Computed values

Boltzmann equation in the hybrid HSE06 predicts that α-PbO2-type germania has a share of the lattice thermal conductivity that is tunnelling between modes at 300 K by the Boltzmann equation in HSE06 of 1.47 %, a ratio of the best direction's lattice thermal conductivity to the worst's at 300 K by the Boltzmann equation in HSE06 of 1.24, a lattice thermal conductivity in its worst direction at 300 K by the Boltzmann equation in HSE06 of 24.73 W/(m K), a mean width of the phonons, as a share of their frequency, at 300 K by the Boltzmann equation in HSE06 of 0.88 %, a mean lattice thermal conductivity at 300 K by the Boltzmann equation in HSE06 of 28.26 W/(m K) and a mean lattice thermal conductivity in HSE06 at 300 K in grains of 20 nm of 9.05 W/(m K). When GeO2 (P42/mnm) is measured, the thermal conductivity is 52.9 W/(m K) (film, 1100 nm, along c, 300 K, time-domain thermoreflectance). Boltzmann equation in the hybrid HSE06 predicts that SrCu2O2 (No. 141) has a share of the lattice thermal conductivity that is tunnelling between modes at 300 K by the Boltzmann equation in HSE06 of 15.48 %, a ratio of the best direction's lattice thermal conductivity to the worst's at 300 K by the Boltzmann equation in HSE06 of 1.11, a lattice thermal conductivity in HSE06 at 300 K in the worst direction of 2.20 W/(m K), a mean width of the phonons, as a share of their frequency, at 300 K by the Boltzmann equation in HSE06 of 7.50 % and a mean lattice thermal conductivity at 300 K by the Boltzmann equation in HSE06 of 2.28 W/(m K). Boltzmann equation in the hybrid HSE06 predicts that germanium monoxide (No. 19) has a share of the lattice thermal conductivity that is tunnelling between modes at 300 K by the Boltzmann equation in HSE06 of 9.00 %, a ratio of the best direction's lattice thermal conductivity to the worst's at 300 K by the Boltzmann equation in HSE06 of 1.07, a lattice thermal conductivity in its worst direction at 300 K by the Boltzmann equation in HSE06 of 2.66 W/(m K), a mean width of the phonons, as a share of their frequency, at 300 K by the Boltzmann equation in HSE06 of 2.70 % and a mean lattice thermal conductivity in HSE06 at 300 K of 2.7 W/(m K). Boltzmann equation in the hybrid HSE06 gives Lu2S3 (R-3c) a share of the lattice thermal conductivity that is tunnelling between modes at 300 K by the Boltzmann equation in HSE06 of 2.02 %, a ratio of the best direction's lattice thermal conductivity to the worst's at 300 K by the Boltzmann equation in HSE06 of 1.25, a lattice thermal conductivity in HSE06 at 300 K in the worst direction of 5.84 W/(m K), a mean width of the phonons, as a share of their frequency, at 300 K by the Boltzmann equation in HSE06 of 1.76 % and a mean lattice thermal conductivity at 300 K by the Boltzmann equation in HSE06 of 6.33 W/(m K). Boltzmann equation in the hybrid HSE06 gives YMoN3 (No. 15) a share of the lattice thermal conductivity that is tunnelling between modes at 300 K by the Boltzmann equation in HSE06 of 5.00 %, a ratio of the best direction's lattice thermal conductivity to the worst's at 300 K by the Boltzmann equation in HSE06 of 1.93, a lattice thermal conductivity in its worst direction at 300 K by the Boltzmann equation in HSE06 of 5.06 W/(m K), a mean width of the phonons, as a share of their frequency, in HSE06 at 300 K of 1.7 % and a mean lattice thermal conductivity in HSE06 at 300 K of 7.01 W/(m K). Boltzmann equation in the hybrid HSE06 predicts that HgGa4As4S (No. 160) has a share of the lattice thermal conductivity that is tunnelling between modes at 300 K by the Boltzmann equation in HSE06 of 2.00 %, a ratio of the best direction's lattice thermal conductivity to the worst's at 300 K by the Boltzmann equation in HSE06 of 5.26, a lattice thermal conductivity in its worst direction at 300 K by the Boltzmann equation in HSE06 of 1.74 W/(m K), a mean width of the phonons, as a share of their frequency, at 300 K by the Boltzmann equation in HSE06 of 1.20 % and a mean lattice thermal conductivity in HSE06 at 300 K of 6.69 W/(m K). Boltzmann equation in the hybrid HSE06 gives manganese(IV) selenite (No. 14) a share of the lattice thermal conductivity that is tunnelling between modes at 300 K by the Boltzmann equation in HSE06 of 2.18 % and a mean width of the phonons, as a share of their frequency, at 300 K by the Boltzmann equation in HSE06 of 1.16 %. Boltzmann equation in the hybrid HSE06 predicts that SrCaMnO4 (No. 107) has a share of the lattice thermal conductivity that is tunnelling between modes at 300 K by the Boltzmann equation in HSE06 of 9.17 % and a mean width of the phonons, as a share of their frequency, at 300 K by the Boltzmann equation in HSE06 of 3.96 %. Boltzmann equation in the hybrid HSE06 predicts that Mg3SbN (No. 221) has a share of the lattice thermal conductivity that is tunnelling between modes at 300 K by the Boltzmann equation in HSE06 of 3.34 %, a ratio of the best direction's lattice thermal conductivity to the worst's at 300 K by the Boltzmann equation in HSE06 of 1.00, a lattice thermal conductivity in its worst direction at 300 K by the Boltzmann equation in HSE06 of 8.85 W/(m K), a mean width of the phonons, as a share of their frequency, at 300 K by the Boltzmann equation in HSE06 of 1.44 % and a mean lattice thermal conductivity in HSE06 at 300 K of 8.85 W/(m K). Boltzmann equation in the hybrid HSE06 gives InAlO3 (No. 194) a share of the lattice thermal conductivity that is tunnelling between modes at 300 K by the Boltzmann equation in HSE06 of 1.03 %, a ratio of the best direction's lattice thermal conductivity to the worst's at 300 K by the Boltzmann equation in HSE06 of 1.17, a lattice thermal conductivity in its worst direction at 300 K by the Boltzmann equation in HSE06 of 24.50 W/(m K), a mean width of the phonons, as a share of their frequency, in HSE06 at 300 K of 1.1 % and a mean lattice thermal conductivity at 300 K by the Boltzmann equation in HSE06 of 27.36 W/(m K). Boltzmann equation in the hybrid HSE06 predicts that Cd2Si2AsP3 (C2) has a share of the lattice thermal conductivity that is tunnelling between modes at 300 K by the Boltzmann equation in HSE06 of 0.64 %, a ratio of the best direction's lattice thermal conductivity to the worst's at 300 K by the Boltzmann equation in HSE06 of 1.09, a lattice thermal conductivity in its worst direction at 300 K by the Boltzmann equation in HSE06 of 10.36 W/(m K), a mean width of the phonons, as a share of their frequency, at 300 K by the Boltzmann equation in HSE06 of 0.90 % and a mean lattice thermal conductivity in HSE06 at 300 K of 10.76 W/(m K). Boltzmann equation in the hybrid HSE06 predicts that GaAlAsP (No. 160) has a share of the lattice thermal conductivity that is tunnelling between modes at 300 K by the Boltzmann equation in HSE06 of 0.14 %, a ratio of the best direction's lattice thermal conductivity to the worst's at 300 K by the Boltzmann equation in HSE06 of 1.13, a lattice thermal conductivity in its worst direction at 300 K by the Boltzmann equation in HSE06 of 46.96 W/(m K), a mean width of the phonons, as a share of their frequency, at 300 K by the Boltzmann equation in HSE06 of 0.46 %, a mean lattice thermal conductivity at 300 K by the Boltzmann equation in HSE06 of 51.18 W/(m K) and a mean lattice thermal conductivity in HSE06 at 300 K in grains of 20 nm of 6.84 W/(m K). Boltzmann equation in the hybrid HSE06 gives Cd2SeS (P3m1) a share of the lattice thermal conductivity that is tunnelling between modes at 300 K by the Boltzmann equation in HSE06 of 1.00 %, a ratio of the best direction's lattice thermal conductivity to the worst's at 300 K by the Boltzmann equation in HSE06 of 1.02, a lattice thermal conductivity in its worst direction at 300 K by the Boltzmann equation in HSE06 of 10.12 W/(m K), a mean width of the phonons, as a share of their frequency, at 300 K by the Boltzmann equation in HSE06 of 2.00 % and a mean lattice thermal conductivity in HSE06 at 300 K of 10.19 W/(m K). Boltzmann equation in the hybrid HSE06 gives MgHgTe2 (R3m) a share of the lattice thermal conductivity that is tunnelling between modes at 300 K by the Boltzmann equation in HSE06 of 2.71 %, a ratio of the best direction's lattice thermal conductivity to the worst's at 300 K by the Boltzmann equation in HSE06 of 1.39, a lattice thermal conductivity in its worst direction at 300 K by the Boltzmann equation in HSE06 of 2.01 W/(m K), a mean width of the phonons, as a share of their frequency, at 300 K by the Boltzmann equation in HSE06 of 4.01 % and a mean lattice thermal conductivity in HSE06 at 300 K of 2.53 W/(m K). Boltzmann equation in the hybrid HSE06 gives vanadium monoxide (No. 59) a share of the lattice thermal conductivity that is tunnelling between modes at 300 K by the Boltzmann equation in HSE06 of 0.19 % and a mean width of the phonons, as a share of their frequency, in HSE06 at 300 K of 0.6 %. Boltzmann equation in the hybrid HSE06 gives Mg2GaCr3S8 (R-3m) a share of the lattice thermal conductivity that is tunnelling between modes at 300 K by the Boltzmann equation in HSE06 of 2.65 % and a mean width of the phonons, as a share of their frequency, at 300 K by the Boltzmann equation in HSE06 of 0.87 %. Boltzmann equation in the hybrid HSE06 gives indium vanadate (No. 63) a share of the lattice thermal conductivity that is tunnelling between modes at 300 K by the Boltzmann equation in HSE06 of 2.00 %, a ratio of the best direction's lattice thermal conductivity to the worst's at 300 K by the Boltzmann equation in HSE06 of 1.45, a lattice thermal conductivity in its worst direction at 300 K by the Boltzmann equation in HSE06 of 9.65 W/(m K), a mean width of the phonons, as a share of their frequency, at 300 K by the Boltzmann equation in HSE06 of 1.69 %, a mean lattice thermal conductivity at 300 K by the Boltzmann equation in HSE06 of 11.34 W/(m K) and a mean lattice thermal conductivity in HSE06 at 300 K in grains of 20 nm of 3.54 W/(m K). Boltzmann equation in the hybrid HSE06 gives beta-Al2TiO5 (Cmcm) a share of the lattice thermal conductivity that is tunnelling between modes at 300 K by the Boltzmann equation in HSE06 of 7.71 % and a mean width of the phonons, as a share of their frequency, at 300 K by the Boltzmann equation in HSE06 of 2.78 %. Boltzmann equation in the hybrid HSE06 gives MgCdZn2S4 (I-42m) a share of the lattice thermal conductivity that is tunnelling between modes at 300 K by the Boltzmann equation in HSE06 of 0.91 %, a ratio of the best direction's lattice thermal conductivity to the worst's at 300 K by the Boltzmann equation in HSE06 of 1.04, a lattice thermal conductivity in its worst direction at 300 K by the Boltzmann equation in HSE06 of 11.51 W/(m K), a mean width of the phonons, as a share of their frequency, at 300 K by the Boltzmann equation in HSE06 of 1.33 % and a mean lattice thermal conductivity in HSE06 at 300 K of 11.8 W/(m K). Boltzmann equation in the hybrid HSE06 predicts that CaNi3(CO3)4 (No. 155) has a share of the lattice thermal conductivity that is tunnelling between modes at 300 K by the Boltzmann equation in HSE06 of 15.74 % and a mean width of the phonons, as a share of their frequency, at 300 K by the Boltzmann equation in HSE06 of 2.60 %. Boltzmann equation in the hybrid HSE06 gives wurtz-stannite Li2CdSnS4 a share of the lattice thermal conductivity that is tunnelling between modes at 300 K by the Boltzmann equation in HSE06 of 1.87 %, a ratio of the best direction's lattice thermal conductivity to the worst's at 300 K by the Boltzmann equation in HSE06 of 2.31, a lattice thermal conductivity in its worst direction at 300 K by the Boltzmann equation in HSE06 of 3.53 W/(m K), a mean width of the phonons, as a share of their frequency, at 300 K by the Boltzmann equation in HSE06 of 1.37 % and a mean lattice thermal conductivity in HSE06 at 300 K of 6 W/(m K). Boltzmann equation in the hybrid HSE06 gives SrBi3Fe3TiO12 (R3) a share of the lattice thermal conductivity that is tunnelling between modes at 300 K by the Boltzmann equation in HSE06 of 34.21 % and a mean width of the phonons, as a share of their frequency, in HSE06 at 300 K of 5.2 %. Boltzmann equation in the hybrid HSE06 gives Rb2Zn3O4 (No. 15) a share of the lattice thermal conductivity that is tunnelling between modes at 300 K by the Boltzmann equation in HSE06 of 12.34 %, a ratio of the best direction's lattice thermal conductivity to the worst's at 300 K by the Boltzmann equation in HSE06 of 1.50, a lattice thermal conductivity in its worst direction at 300 K by the Boltzmann equation in HSE06 of 2.02 W/(m K), a mean width of the phonons, as a share of their frequency, at 300 K by the Boltzmann equation in HSE06 of 2.74 %, a mean lattice thermal conductivity at 300 K by the Boltzmann equation in HSE06 of 2.37 W/(m K) and a mean lattice thermal conductivity in HSE06 at 300 K in grains of 20 nm of 1.26 W/(m K). Boltzmann equation in the hybrid HSE06 predicts that pseudocubic Si3P4 (No. 215) has a share of the lattice thermal conductivity that is tunnelling between modes at 300 K by the Boltzmann equation in HSE06 of 0.47 %, a ratio of the best direction's lattice thermal conductivity to the worst's at 300 K by the Boltzmann equation in HSE06 of 1.00, a lattice thermal conductivity in its worst direction at 300 K by the Boltzmann equation in HSE06 of 38.56 W/(m K), a mean width of the phonons, as a share of their frequency, at 300 K by the Boltzmann equation in HSE06 of 0.35 % and a mean lattice thermal conductivity in HSE06 at 300 K of 38.56 W/(m K). Boltzmann equation in the hybrid HSE06 gives 12R-Cs2NaCrF6 a share of the lattice thermal conductivity that is tunnelling between modes at 300 K by the Boltzmann equation in HSE06 of 21.81 % and a mean width of the phonons, as a share of their frequency, at 300 K by the Boltzmann equation in HSE06 of 5.13 %. Boltzmann equation in the hybrid HSE06 gives CaCuF4 (No. 140) a share of the lattice thermal conductivity that is tunnelling between modes at 300 K by the Boltzmann equation in HSE06 of 12.00 % and a mean width of the phonons, as a share of their frequency, in HSE06 at 300 K of 3.3 %. Boltzmann equation in the hybrid HSE06 gives double perovskite Ca2InOsO6 a share of the lattice thermal conductivity that is tunnelling between modes at 300 K by the Boltzmann equation in HSE06 of 10.00 % and a mean width of the phonons, as a share of their frequency, at 300 K by the Boltzmann equation in HSE06 of 2.30 %. Boltzmann equation in the hybrid HSE06 predicts that NdAgO2 (R-3m) has a share of the lattice thermal conductivity that is tunnelling between modes at 300 K by the Boltzmann equation in HSE06 of 0.83 %, a ratio of the lattice thermal conductivity in HSE06 at 300 K in the best direction to that in the worst of 1.37, a lattice thermal conductivity in HSE06 at 300 K in the worst direction of 13.45 W/(m K), a mean width of the phonons, as a share of their frequency, in HSE06 at 300 K of 1.6 % and a mean lattice thermal conductivity at 300 K by the Boltzmann equation in HSE06 of 15.11 W/(m K). Boltzmann equation in the hybrid HSE06 gives Dy2O2(CN2) (P-3m1) a share of the lattice thermal conductivity that is tunnelling between modes at 300 K by the Boltzmann equation in HSE06 of 2.31 %, a ratio of the lattice thermal conductivity in HSE06 at 300 K in the best direction to that in the worst of 1.53, a lattice thermal conductivity in HSE06 at 300 K in the worst direction of 6.39 W/(m K), a mean width of the phonons, as a share of their frequency, in HSE06 at 300 K of 1.9 % and a mean lattice thermal conductivity at 300 K by the Boltzmann equation in HSE06 of 8.64 W/(m K). Boltzmann equation in the hybrid HSE06 predicts that Y6TeO12 (No. 148) has a share of the lattice thermal conductivity that is tunnelling between modes at 300 K by the Boltzmann equation in HSE06 of 7.26 %, a ratio of the lattice thermal conductivity in HSE06 at 300 K in the best direction to that in the worst of 1.28, a lattice thermal conductivity in HSE06 at 300 K in the worst direction of 5.38 W/(m K), a mean width of the phonons, as a share of their frequency, in HSE06 at 300 K of 1.8 % and a mean lattice thermal conductivity at 300 K by the Boltzmann equation in HSE06 of 5.88 W/(m K). Boltzmann equation in the hybrid HSE06 predicts that Sr9Sn3N2 (No. 164) has a share of the lattice thermal conductivity that is tunnelling between modes at 300 K by the Boltzmann equation in HSE06 of 14.91 % and a mean width of the phonons, as a share of their frequency, at 300 K by the Boltzmann equation in HSE06 of 3.47 %. Boltzmann equation in the hybrid HSE06 predicts that chalcopyrite magnesium silicon arsenide has a share of the lattice thermal conductivity that is tunnelling between modes at 300 K by the Boltzmann equation in HSE06 of 0.63 %, a ratio of the best direction's lattice thermal conductivity to the worst's at 300 K by the Boltzmann equation in HSE06 of 1.00, a lattice thermal conductivity in its worst direction at 300 K by the Boltzmann equation in HSE06 of 19.91 W/(m K), a mean width of the phonons, as a share of their frequency, in HSE06 at 300 K of 0.5 % and a mean lattice thermal conductivity at 300 K by the Boltzmann equation in HSE06 of 19.93 W/(m K).